Simulation summary

[DFT-LDA] Cs2K3LiF6 (C2): E_form = -3.10 eV/atom
[GGA-PBEsol] Lu2Hf2O5Se2 (I4/mmm), with the lattice vectors of La2Hf2O5Se2: calculated band gap = 1.95 eV
[SG4] Mg3N2 (P6_3/mmc), -1.5% (0001) biaxial strain: cell volume per atom = 12.2 A^3/atom
[mBEEF] Ta4Nb3 (I4/mmm): density of electronic states g(E) within roughly 0.2 eV on either side of the Fermi level = 1.420 states/eV per atom
[vdW-DF2] LaYSc2Au4Si4 (C2/m): E_form = -0.61 eV/atom
[r²SCAN] Lu2Sc2S4BrCl3 (Fmm2) (remark: doubtful: it includes the strain energy of another functional's geometry): E_form = -2.33 eV/atom
[SevenNet-0 (machine-learned potential)] A15 Mo3Si (Pm-3n), with the lattice vectors of Ti3Si: lowest zone-centre optic mode frequency (negative when imaginary) = 126.6 1/cm
[PBEsol+DMFT] NbAs (I4_1md): largest long-lived d-shell local moment in the paramagnetic state = 0.000 μ_B, largest instantaneous d-electron local moment = 1.732 μ_B, ratio of the quasiparticle effective mass to the band mass = 1.092
[r²SCAN] Ba2Sr4Se3Te3 (C2/m): cell volume per atom = 36.2 A^3/atom
[GGA-PBEsol] BaZnO2 (Cmcm), -1% (010) biaxial strain: lowest zone-centre optic mode frequency (negative when imaginary) = 80.52 1/cm, mean electronic dielectric constant ε_∞ = 4.589, direction-averaged n(0) = 2.142
[r²SCAN] ordered ZnSe0.25Te0.75 (I-42m): calculated band gap = 1.69 eV
[AM05] Ba2Mg3Ge (R-3m): E_form = -0.22 eV/atom
[GGA-PBEsol] NbFeSb (F-43m), -2% (001) biaxial strain: lowest zone-centre optic mode frequency (negative when imaginary) = 200.4 1/cm, direction-averaged lattice contribution to the thermal conductivity at 300 K = 30.90 W/m-K, lattice contribution to the thermal conductivity normal to the c axis at 300 K = 31.96 W/m-K, lattice thermal conductivity parallel to c (300 K) = 28.78 W/m-K, κ_l,avg (300 K, no isotope scattering) = 31.21 W/m-K; vs experiment: unstrained NbFeSb (F-43m): thermal conductivity 17.3 W/(m K) (polycrystal, 99% dense, 295 K, less the electrons' part, laser flash), thermal conductivity 14 W/(m K) (polycrystal, 295 K, laser flash), thermal conductivity 17 W/(m K) (polycrystal, 295 K)
[r²SCAN] Ag2VPO6 (C2/m), +2% (010) biaxial strain: elastic strain energy = 3.789 meV per atom, avg. in-plane stress (+ = tension) = 2.365 GPa
[GGA-PBEsol] Ca2PtRh3 (R-3m): resistivity–mean free path product in the basal plane = 11.84 10⁻¹⁶ Ω m², ρλ along the c-axis = 11.98 10⁻¹⁶ Ω m², ν_H = 0.303, longitudinal sound velocity v_l (polycrystalline) = 5.022 km/s, transverse wave speed c_T in a polycrystalline solid = 2.668 km/s, Debye temperature Θ_D from the average sound velocity = 342.1 K
[GGA-PBEsol] SrCaSnO4 (Pmc2_1): static ε_r = 12.8